First-principles data

BiCl6Li (R-3); DFT-PBEsol; computed Eg^dir 0.767 eV
AsIn2P (P-4m2), -1% biaxial strain parallel to (100); DFT-PBEsol; computed Eg^dir 0.199 eV
AlAs2B3N2 (Pmm2), external pressure of 2 GPa; DFT-r2SCAN; computed Eg^dir 0.930 eV
Ca3O4Pb (C2/m); DFT-PBE; computed Eg^dir 2.659 eV
O4SiSn (P2); PBE0@PBE; computed Eg^dir 4.731 eV
tantalum pentoxide (Ta2O5) (Cmmm), -2% uniaxial deformation along [010]; DFT-PBE; computed Eg^dir 2.689 eV [lab value: unstrained Ta2O5 (Amm2): band gap 4.0 eV (powder, diffuse reflectance)]
AgCuO (Cmcm); rSCAN; computed Eg^dir 1.321 eV
BrKO3 (R3m); HSE06@PBE; computed Eg^dir 4.862 eV
CaCl2-type calcium bromide, [010] axis strained by +1%, remaining dimensions unchanged; GLLB-SC; computed Eg^dir 8.234 eV
LiTaO3 (R-3c); DFT-PBEsol; computed Eg^dir 3.209 eV [lab value: LiTaO3 (R3c): smallest direct gap 4.9 eV (298 K)]
Si2C3 (I-4m2), +5.4% shear strain between [110] and [001]; r2SCAN+D3(BJ); computed Eg^dir 1.881 eV
layered alpha-lithium aluminate, +1% biaxial strain parallel to (11-20); HSE06@PBE; computed Eg^dir 8.597 eV
BiSSbTe2 (R3m), +2.4% (0001) biaxial strain, out-of-plane dimension fixed; DFT (LDA); computed Eg^dir 0.544 eV
LaLuSc2O6 (P-3m1), +1% biaxial strain in the (0001) plane, other dimensions held; LAK; computed Eg^dir 3.587 eV
CaPbTi2O6 (P4/mmm); DFT-r2SCAN; computed Eg^dir 2.520 eV
InN4Sc3 (P-6m2); HSEsol; computed Eg^dir 2.147 eV
Ba2O6SnZr (I4/m), keeping the Sr2ZrSnO6 lattice; HSE06@PBE; computed Eg^dir 6.534 eV [lab value: unstrained BaZr0.5Sn0.5O3 (alloy, Pm-3m): band gap 4.2 eV (UV-vis diffuse reflectance at room temperature)]
Al3GaIn2N6 (Cm), -1.2% biaxial strain parallel to (001); DFT-PBE; computed Eg^dir 1.562 eV
Cs3O4Rb5 (Cm), Cm ordering, 42% unlike pairs; HSE06+D3(BJ); computed Eg^dir 1.504 eV
CuAu-I ordered As2GaIn (P-4m2), external pressure of 4.5 GPa; DFT (LDA); computed Eg^dir 0.151 eV [lab value: Ga0.5In0.5As (alloy, F-43m) at ambient pressure: band gap 0.75 eV]
AsMgNa (P4/nmm), +0.75% uniaxial deformation along [001]; HSE06@PBE; computed Eg^dir 1.611 eV
GeSb2STe3, sheet; HSE03; computed Eg^dir 0.530 eV
emplectite (BiCuS2); PBE+D3; computed Eg^dir 0.653 eV [lab value: band gap 1.65 eV]
Ga3In5Te8 (P3m1), keeping the In5Ga3Se8 lattice; DFT (LDA) (remark: doubtful: the gap is so narrow that the bands may be crossed or inverted); computed Eg^dir 0.986 eV
BClN2Sn (I-4m2); GW (G₀W₀@PBE); computed Eg^dir 2.506 eV
alpha-lithium aluminum hexahydride; MS2; computed Eg^dir 4.432 eV
MoTe4W (P-6m2); PBE+D3(BJ); computed Eg^dir 0.980 eV
GaAlPSb (Pmm2), +2.25% shear strain between [010] and [001]; DFT (LDA); computed Eg^dir 0.278 eV
KLiO6Ta2 (R3), -1.5% biaxial strain parallel to (0001); DFT (LDA); computed Eg^dir 2.901 eV
silver antimony selenide (AgSbSe2) (P3m1), external pressure of 4 GPa; AM05; computed Eg^dir 0.382 eV
O2SnZn (P4/nmm); HSEsol; computed Eg^dir 2.167 eV
silver iodide (AgI) (P6_3mc), initial symmetry P63mc; HSE06@PBE; computed Eg^dir 2.402 eV [lab value: AgI (wurtzite, P63mc): band gap 2.8 eV (300 K)]